DFT results

With PET-MAD-S 1.6 (machine-learned potential), we obtain for tetragonal La-In-Al compound LaInAl3 in I4mm a mean atomic volume of 22.3 A^3/atom. With DFT-LDA, we obtain for HgZn3SSe3 in Cm a mean atomic volume of 22.9 A^3/atom. With MS2, we obtain for trigonal silver antimonide (AgSb2) in P-3m1 a mean atomic volume of 24.3 A^3/atom. Calculations on orthorhombic tungsten monophosphide ((001) biaxial strain, ε = +1.5%) with HSE06 hybrid DFT yield a mean atomic volume of 14.6 A^3/atom. In experiments on unstrained WP (Pnma), the volume is 14.39 Å³/atom (diffraction). Calculations on rhombohedral scandium indium sulfide (Sc3InS6) in R3 with HSE06 hybrid DFT yield a mean atomic volume of 21.4 A^3/atom. Calculations on cristobalite-like boron orthophosphate (under an applied pressure of 12 GPa) with DFT (PBEsol) yield a mean atomic volume of 9.0 A^3/atom. Experimentally, BPO4 (I-4) at ambient pressure has a volume of 10.38 Å³/atom (diffraction). Calculations on orthorhombic tantalum molybdenum arsenide (TaMoAs2) in Imm2 ((100) biaxial strain, ε = +1%) with rSCAN yield a mean atomic volume of 16.9 A^3/atom. Calculations on orthorhombic V-Co-Zn-Ga compound V3Co6ZnGa2 in Immm with r2SCAN meta-GGA yield a mean atomic volume of 11.6 A^3/atom. With SevenNet-l3i5 (machine-learned potential), we obtain for SrCO3 in Ama2 a mean atomic volume of 14.9 A^3/atom. Measurements on SrCO3 (Pnma) find a volume of 12.76 Å³/atom (diffraction). Calculations on 211 MAX phase vanadium aluminium carbide ([1-100] axis strained uniaxially by +4.5%) with r2SCAN meta-GGA yield a mean atomic volume of 12.1 A^3/atom. Calculations on monoclinic Nb-Sn-Pb compound Nb10SnPb in C2/m with PET-OMAD-S (machine-learned potential) yield a mean atomic volume of 18.2 A^3/atom. With HSE06 hybrid DFT, we obtain for rhombohedral tungsten nitride (W3N2) in R-3m a mean atomic volume of 11.1 A^3/atom.